Calculations on Na4GeO4 (space group P-1) with PBE0@PBE yield a theoretical min. direct gap of 5.459 eV.
With HSE03, we obtain for monoclinic Mo₄S₃Te₅ (space group Cm) a theoretical min. direct gap of 1.108 eV.
Calculations on Li6NBr3 (space group I4/m) (-4.5% uniaxial strain along [100]) with r²SCAN yield a theoretical min. direct gap of 2.917 eV.
Calculations on CdMgSSe (space group Pmm2) with HSE06+D3(BJ)-ATM+SOC yield a theoretical min. direct gap of 2.561 eV.
In experiments on In5P2As3 (alloy, F-43m), the band gap is 0.79 eV (film, 77 K, photoluminescence). Calculations on rhombohedral In₅P₂As₃ (space group R3m) with HSE yield a theoretical min. direct gap of 0.486 eV.
Calculations on a sheet of Cd2SbI with HSE yield a theoretical min. direct gap of 0.740 eV.
In the lab, Cd0.5Zn0.5S0.5Se0.5 (wurtzite, P63mc) shows a band gap of 2.43 eV (film, 300 K, optical transmission). With GGA-PBEsol, we obtain for CdZnSSe (space group P3m1) a theoretical min. direct gap of 0.566 eV.
Calculations on trigonal CdSiMoO₆ (space group P312) (uniaxially strained by +3.6% along [11̄00]) with HSE06@PBE yield a theoretical min. direct gap of 3.882 eV.
Calculations on monoclinic Lu₄O₃Te₃ (space group Cm) with HSE06@PBE yield a theoretical min. direct gap of 1.705 eV.
In experiments on Li3Sb (Fm-3m), the smallest direct gap is 3.1 eV (film, optical). With GW (G0W0@PBE), we obtain for alpha-Li₃Sb (at p = 1.5 GPa) a theoretical min. direct gap of 2.614 eV.
Calculations on trigonal HfZrS₄ (space group P3̄m1) (uniaxially strained by -0.8% along [11̄00]) with GW (G0W0@PBE) yield a theoretical min. direct gap of 2.372 eV.
Calculations on a sheet of BiIn₂SbTe₆ (+2% uniaxial strain along the shortest lattice vector) with HSEsol (remark: doubtful: the step to a band edge, which was taken from another method's bands, may not hold here) yield a theoretical min. direct gap of 0.373 eV.
Calculations on trigonal Al₆As₅Sb (space group P3m1) ((0001) biaxial strain, ε = +0.5%) with GGA-PBE yield a theoretical min. direct gap of 0.635 eV.
Calculations on tetragonal Ba₂SnO₄ (space group I4/mmm) with HSE yield a theoretical min. direct gap of 4.245 eV.
Calculations on trigonal Al₄SeS₃ (space group P3m1) (lattice parameters set to Ga₄SeS₃ values) with r²SCAN yield a theoretical min. direct gap of 2.665 eV.
With TPSS, we obtain for orthorhombic MgCdZn₂S₄ (space group Amm2) ((010) biaxial strain, ε = +1.2%) a theoretical min. direct gap of 2.043 eV.